hexagonal ordered Mo₀.₅W₀.₅Se₂ (No. 187), neutral point defect V_W, calculated in a cell of 24 atoms / PBE+D3(BJ) (remark: doubtful: the moment doesn't fit the electron count, so bands are partly filled on this k-mesh) / theoretical gap between filled and empty levels: 0.000 eV
orthorhombic lithium cuprate (Li₂CuO₂) (No. 71) / PBE0 / theoretical gap between filled and empty levels: 3.694 eV / largest spin moment on one atom: 0.667 μB [experimental value: ordered moment = 0.963 μB (orthorhombic Immm, single crystal, for Cu, 2 K, single-crystal neutron diffraction)]
Si3As4 (P31c), Ga substituting for Si (site 2 of 2), 1 in 12 / PBE / theoretical gap between filled and empty levels: 0.000 eV
orthorhombic Se2 Sn3 Te1 (No. 71), neutral point defect V_Sn (site 2 of 2), calculated in a cell of 30 atoms / HSE03 / theoretical gap between filled and empty levels: 0.000 eV